Compound & Symmetry & Case & measured & Theory & Remark & Result \\
\hline
VTiO$_4$ & Cmmm, no. 65 & - & - & GGA-PBE & - & D(E) averaged from about 0.2 eV below to about 0.2 eV above E$_F$ 0.487 states/eV per atom; spin polarisation near the Fermi level 99.64 %; largest atomic spin magnetic moment 0.953 μ_B \\
Hg$_2$STe & P4/mmm, no. 123 & under 3 GPa & - & GGA-PBEsol & - & D(E) averaged from about 0.2 eV below to about 0.2 eV above E$_F$ 0.432 states/eV per atom; Fermi velocity averaged over the Fermi surface 7.430 10⁵ m/s; enthalpy relative to the P4/nmm phase 35.17 meV atom⁻¹ \\
AuAlO2 & R-3m & at 6 GPa & - & PBE+D3 & doubtful & D(E) averaged from about 0.2 eV below to about 0.2 eV above E$_F$ 0.036 states/eV per atom \\
ReNbS$_4$ & P$\bar{6}$m2, no. 187 & - & - & r²SCAN & - & D(E) averaged from about 0.2 eV below to about 0.2 eV above E$_F$ 0.556 states/eV per atom; spin polarisation near the Fermi level 20.44 %; largest atomic spin magnetic moment 0.542 μ_B \\
AlNi & R$\bar{3}$m, no. 166 & biaxial ε$_∥$ = +3%, (0001) plane & - & GGA-PBE & - & D(E) averaged from about 0.2 eV below to about 0.2 eV above E$_F$ 0.404 states/eV per atom; Fermi velocity averaged over the Fermi surface 6.439 10⁵ m/s; strain-induced change in total energy 18.59 meV atom⁻¹; mean in-plane normal stress in the tension-positive convention 7.148 GPa \\
TiC & Fm$\bar{3}$m, no. 225 & fixed TiN cell & unstrained TiC (Fm-3m): Young's modulus 450 GPa (fibre), C11 500 GPa, C12 110 GPa (single crystal); unstrained TiC (face centered cubic, Fm-3m): shear modulus 186 GPa; unstrained TiC (halite, Fm-3m): C44 178 GPa (single crystal) & r²SCAN & - & D(E) averaged from about 0.2 eV below to about 0.2 eV above E$_F$ 0.126 states/eV per atom; G$_H$ 224.9 GPa; Young's modulus (Voigt–Reuss–Hill average) 552.9 GPa; C$_{11}$ 699.3 GPa; C$_{12}$ 160.3 GPa; C$_{44}$ 199.3 GPa \\
Be4PdZn & F-43m & - & - & PW91 & - & D(E) averaged from about 0.2 eV below to about 0.2 eV above E$_F$ 0.171 states/eV per atom \\
NiVSi & F$\bar{4}$3m, no. 216 & fixed TaNiSi cell & - & GGA-PBE & - & D(E) averaged from about 0.2 eV below to about 0.2 eV above E$_F$ 1.406 states/eV per atom; Fermi velocity averaged over the Fermi surface 1.121 10⁵ m/s; spin polarisation near the Fermi level 91.62 %; G$_H$ 56.88 GPa; Young's modulus (Voigt–Reuss–Hill average) 144.1 GPa; C$_{11}$ 157.2 GPa \\
CuW & P4/mmm, no. 123 & - & - & LAK & - & D(E) averaged from about 0.2 eV below to about 0.2 eV above E$_F$ 0.801 states/eV per atom; Fermi velocity averaged over the Fermi surface 4.620 10⁵ m/s \\
ScTaGa$_{2}$As$_{2}$ & F222 & - & - & AM05 & - & D(E) averaged from about 0.2 eV below to about 0.2 eV above E$_F$ 0.397 states/eV per atom \\
Co$_3$Pd & R$\bar{3}$m, no. 166 & - & - & GGA-PBEsol & - & D(E) averaged from about 0.2 eV below to about 0.2 eV above E$_F$ 1.156 states/eV per atom; Fermi velocity averaged over the Fermi surface 2.844 10⁵ m/s; spin polarisation near the Fermi level -71.48 %; largest atomic spin magnetic moment 1.765 μ_B \\
AlNi$_3$ & Fm$\bar{3}$m, no. 225 & fixed Ni$_3$Sn cell & - & LAK & doubtful & D(E) averaged from about 0.2 eV below to about 0.2 eV above E$_F$ 1.192 states/eV per atom; spin polarisation near the Fermi level -59.17 % \\
La$_2$Sb & I4/mmm, no. 139 & - & - & DFT-LDA & - & D(E) averaged from about 0.2 eV below to about 0.2 eV above E$_F$ 1.360 states/eV per atom \\
SnCoAg$_2$ & P4/nmm, no. 129 & - & - & GGA-PBEsol & - & D(E) averaged from about 0.2 eV below to about 0.2 eV above E$_F$ 0.468 states/eV per atom \\
hcp Pd & P63/mmc & - & - & r²SCAN & - & D(E) averaged from about 0.2 eV below to about 0.2 eV above E$_F$ 2.189 states/eV per atom \\
BiI & F-43m & - & - & r²SCAN+rVV10 & - & D(E) averaged from about 0.2 eV below to about 0.2 eV above E$_F$ 1.221 states/eV per atom; Fermi velocity averaged over the Fermi surface 3.693 10⁵ m/s; relative energy E$_{rel}$ (reference: C2/m structure) 1051 meV atom⁻¹ \\
NiPt & R$\bar{3}$m, no. 166 & - & Ni0.5Pt0.5 (alloy, Fm-3m): ordered moment 0.28 μB (for Ni, magnetic diffuse neutron scattering) & GGA-PBEsol & - & D(E) averaged from about 0.2 eV below to about 0.2 eV above E$_F$ 1.492 states/eV per atom; Fermi velocity averaged over the Fermi surface 3.310 10⁵ m/s; spin polarisation near the Fermi level -62.38 %; largest atomic spin magnetic moment 0.747 μ_B; direction-averaged Drude plasma frequency 6.972 eV; bare in-plane plasma frequency ω$_p$,ab 7.406 eV \\
GeSb$_2$Se$_4$ & R$\bar{3}$m, no. 166 & - & - & DFT-LDA & doubtful & D(E) averaged from about 0.2 eV below to about 0.2 eV above E$_F$ 0.299 states/eV per atom \\
WTiSiGe & Pmm2, no. 25 & - & - & DFT-LDA & - & D(E) averaged from about 0.2 eV below to about 0.2 eV above E$_F$ 0.431 states/eV per atom \\
V$_2$Ti$_2$HfN$_5$ & R3m, no. 160 & biaxial ε$_∥$ = -0.8%, (0001) plane & - & GGA-PBE & - & D(E) averaged from about 0.2 eV below to about 0.2 eV above E$_F$ 0.565 states/eV per atom; strain-induced change in total energy 1.792 meV atom⁻¹; mean in-plane normal stress in the tension-positive convention -3.926 GPa \\
B$_2$NSb & R3m, no. 160 & - & - & AM05 & - & D(E) averaged from about 0.2 eV below to about 0.2 eV above E$_F$ 0.200 states/eV per atom; Fermi velocity averaged over the Fermi surface 4.203 10⁵ m/s \\
AlGaAu & F$\bar{4}$3m, no. 216 & +4.5% equibiaxial strain in (001), other strain components zero & - & WC & - & D(E) averaged from about 0.2 eV below to about 0.2 eV above E$_F$ 0.337 states/eV per atom; Fermi velocity averaged over the Fermi surface 10.10 10⁵ m/s; strain-induced change in total energy 42.21 meV atom⁻¹; mean in-plane normal stress in the tension-positive convention 7.257 GPa \\
TaRu3 & Pm-3m & - & - & GGA-PBEsol & - & D(E) averaged from about 0.2 eV below to about 0.2 eV above E$_F$ 1.095 states/eV per atom; Fermi velocity averaged over the Fermi surface 4.892 10⁵ m/s; G$_H$ 143.1 GPa; Young's modulus (Voigt–Reuss–Hill average) 371.7 GPa; C$_{11}$ 432.9 GPa; C$_{12}$ 244.1 GPa \\
Co$_4$GeTi & P$\bar{6}$m2, no. 187 & - & - & GGA-PBE & - & D(E) averaged from about 0.2 eV below to about 0.2 eV above E$_F$ 1.050 states/eV per atom; spin polarisation near the Fermi level -16.06 %; largest atomic spin magnetic moment 0.444 μ_B \\
NbCrC & P3m1 & on the lattice of NbVC & - & GGA-PBE & - & D(E) averaged from about 0.2 eV below to about 0.2 eV above E$_F$ 0.545 states/eV per atom; Fermi velocity averaged over the Fermi surface 3.525 10⁵ m/s \\
NiCu3 & Pm-3m & on the lattice of PtCu3 & - & GGA-PBE & doubtful & D(E) averaged from about 0.2 eV below to about 0.2 eV above E$_F$ 0.608 states/eV per atom \\
MoRe & P3m1 & at 16 GPa & - & r²SCAN & - & D(E) averaged from about 0.2 eV below to about 0.2 eV above E$_F$ 1.029 states/eV per atom; Fermi velocity averaged over the Fermi surface 4.013 10⁵ m/s \\
MoTi$_2$N$_3$ & Immm, no. 71 & under 8 GPa & - & r²SCAN & - & D(E) averaged from about 0.2 eV below to about 0.2 eV above E$_F$ 0.411 states/eV per atom \\
CoFe & P21/m & - & CoFe (Pm-3m): ordered moment 2.9 μB (for Fe, ordered alloy, neutron diffraction and magnetometer) & GGA-PBEsol & - & D(E) averaged from about 0.2 eV below to about 0.2 eV above E$_F$ 0.913 states/eV per atom; Fermi velocity averaged over the Fermi surface 3.114 10⁵ m/s; spin polarisation near the Fermi level -64.97 %; largest atomic spin magnetic moment 2.561 μ_B \\
C3Si5 & P3m1 & - & - & r²SCAN & - & D(E) averaged from about 0.2 eV below to about 0.2 eV above E$_F$ 0.169 states/eV per atom \\
In$_2$TeSe & P4/mmm, no. 123 & under 3 GPa & - & rev-vdW-DF2 & doubtful: the k-mesh, or the interpolation on it, may be too coarse & D(E) averaged from about 0.2 eV below to about 0.2 eV above E$_F$ 0.487 states/eV per atom; Fermi velocity averaged over the Fermi surface 6.916 10⁵ m/s \\
MgCu2-type Al$_2$Sc & - & +4.5% equibiaxial strain in (001), other strain components zero & - & WC & - & D(E) averaged from about 0.2 eV below to about 0.2 eV above E$_F$ 0.642 states/eV per atom; strain-induced change in total energy 47.55 meV atom⁻¹; mean in-plane normal stress in the tension-positive convention 8.448 GPa \\